Computed values

When ordered Hf0.5Zr0.5S1.5Te0.5 (Cm, monoclinic) (-0.75% (100) biaxial strain) is calculated with rVV10, the computed band gap is 0.00 eV.
We ran rev-vdW-DF2 on RbAu5 (P6/mmm, hexagonal) and found that its N(E) within ~0.2 eV of E_F is 0.225 states/eV per atom.
When As5P3 (P3m1) (+2% uniaxial strain along [11-20]) is calculated with HISS+SOC, the computed band gap is 0.00 eV.
We ran PBEsol on ordered AgIn0.5Ga0.5S2 (I-4, tetragonal) and found that its formation energy from the elements is -0.49 eV/atom.
We ran LDA on Lu2SSe2 (Immm, orthorhombic) and found that its hole effective mass m_h* harmonically averaged over directions is 0.309 m₀, its arithmetic mean of the Voigt and Reuss shear moduli is 34.28 GPa, its VRH Young's modulus is 84.97 GPa, its ν_H is 0.239 and its longitudinal acoustic velocity (polycrystalline average) is 3.666 km s⁻¹.
When ordered Mg0.75Hg0.25Se0.5Te0.5 (P3m1, trigonal) is calculated with PET-OMat-S (machine-learned potential), the mean atomic volume is 31.2 A^3/atom.
When KSbTe2 (R3m, rhombohedral) is calculated with PBEsol, the mean atomic volume is 34.9 A^3/atom.
We ran MACE-MPA-0 (machine-learned potential) on Z-phase TaCrN (P4/nmm, tetragonal) and found that its single-crystal elastic constant C44 is 108.1 GPa, its ν_H is 0.301, its longitudinal acoustic velocity (polycrystalline average) is 5.931 km s⁻¹, its polycrystalline shear wave velocity is 3.162 km s⁻¹ and its Debye temperature Θ_D from the average sound velocity is 470.7 K.
We ran RPA@r2SCAN on BaInGeH (P3m1) and found that its formation energy from the elements is -0.51 eV/atom.
We ran PET-MAD-S 1.6 (machine-learned potential) on Mo2IrRh (P4/mmm, tetragonal) and found that its arithmetic mean of the Voigt and Reuss shear moduli is 132.7 GPa, its VRH Young's modulus is 337.8 GPa, its single-crystal elastic constant C11 is 355.4 GPa, its single-crystal elastic constant C12 is 211.8 GPa, its single-crystal elastic constant C13 is 175.3 GPa and its single-crystal elastic constant C33 is 392.0 GPa.
When CdSiN2 (I-42d) (+2.4% biaxial strain in the (001) plane) is calculated with PET-MAD-S 1.6+D3(BJ) (machine-learned potential) (remark: without LO-TO splitting), the highest phonon wavenumber at q = 0 (without LO–TO splitting) is 913 cm⁻¹.
When CaPt3Al2 (P6/mmm) is calculated with PBEsol, the D_calc is 10.80 g/cc, the mean distance to the closest neighbouring atom is 2.645 Å, the cell parameter a is 5.536 Å, the c-axis lattice parameter is 3.935 Å and the Ca-site bond length averaged over the 18 nearest neighbours is 3.329 Å.
We ran r2SCAN+SOC on W2Ru (P4/mmm) and found that its mean atomic volume is 15.3 A^3/atom.
When KAlTe2 (I4/mcm) is calculated with PBEsol, the lowest zone-centre optic mode frequency (negative when imaginary) is 60.30 cm⁻¹, the isotropic average of the lattice thermal conductivity tensor at room temperature is 1.960 W/m-K, the κ_ph(300 K) perpendicular to the c axis is 0.972 W/m-K, the c-axis κ_lat at room temperature is 3.937 W/m-K and the directionally averaged lattice thermal conductivity at room temperature without isotope scattering is 1.984 W/m-K.
When V2MoCu (Fm-3m) is calculated with r2SCAN, the computed band gap is 0.00 eV.
When Ga2SiS (I-42d, tetragonal) (under uniaxial strain of +2% in the [100] direction, other dimensions fixed) is calculated with r2SCAN+D4, the lowest zone-centre optic mode frequency (negative when imaginary) is 84.01 cm⁻¹, the relative permittivity ε_r (electronic contribution, averaged over directions) is 10.26 and the isotropically averaged refractive index n(λ → ∞) is 3.203.
We ran PBEsol on Ca2SiO4 (Pbam) and found that its bulk modulus K is 149 GPa. In experiments on Ca2SiO4 (P21/c), the bulk modulus is 103 GPa (powder).
We ran r2SCAN on Mg5Zn (P-6m2, hexagonal) and found that its mean atomic volume is 21.1 A^3/atom.
When MoNi5 (Cmmm) (at 8 GPa) is calculated with r2SCAN+SOC, the computed band gap is 0.00 eV.
We ran MACE-MPA-0 (machine-learned potential) on In5GaN5As (P3m1, trigonal) and found that its mean atomic volume is 17.1 A^3/atom.
We ran PBEsol on ordered Zn0.5Cd0.5HOF (Pm, monoclinic) and found that its ε(0) is 10.5.
We ran AM05 on Ca2HfSnO6 (C2/m) and found that its formation energy from the elements is -2.82 eV/atom.
We ran r2SCAN+D3(BJ)-ATM on YInO3 (Pnma) (remark: without LO-TO splitting) and found that its highest phonon wavenumber at q = 0 (without LO–TO splitting) is 635 cm⁻¹. In experiments on YInO3 (P63cm), the highest zone-centre phonon is 611 cm⁻¹ (powder, 295 K, Raman).
When VSi (Pnma) (on the lattice of TiSi) is calculated with r2SCAN, the lowest zone-centre optic mode frequency (negative when imaginary) is 133.0 cm⁻¹.
We ran PBEsol on MgAl4As4Se (R3m) (on the lattice of CdAl4As4Se) and found that its lowest zone-centre optic mode frequency (negative when imaginary) is 39.03 cm⁻¹, its relative permittivity ε_r (electronic contribution, averaged over directions) is 8.635, its isotropically averaged refractive index n(λ → ∞) is 2.939 and its n_e − n_o is -0.068.
We ran r2SCAN on BeCuAs (R-3m, rhombohedral) (same cell size and shape as BeCuP) and found that its computed smallest valence-to-conduction band gap at the same k-point is 1.772 eV.
We ran LC-ωPBE on SrSiO3 (Pm-3m) (+3% uniaxial strain along [110], other dimensions held) and found that its computed band gap is 9.96 eV.
We ran r2SCAN on RbBe3ZnPAs2 (Pmm2, orthorhombic) and found that its hole effective mass m_h* harmonically averaged over directions is 0.298 m₀.
We ran PBEsol on ordered Mg0.5Cd0.5Sc (P4/mmm, tetragonal) and found that its formation energy from the elements is -0.19 eV/atom.
When KCuS (P63/mmc, hexagonal) is calculated with LMBJ, the electron band mass is 0.31 m₀.
We ran PBEsol on Cs3KAuI2Cl (Pm, monoclinic) (same cell size and shape as Cs3RbAuI2Cl) (remark: without LO-TO splitting) and found that its highest phonon wavenumber at q = 0 (without LO–TO splitting) is 108 cm⁻¹.
We ran LDA on Ca2Co3Pt (R-3m) (remark: doubtful) and found that its mean atomic volume is 14.9 A^3/atom.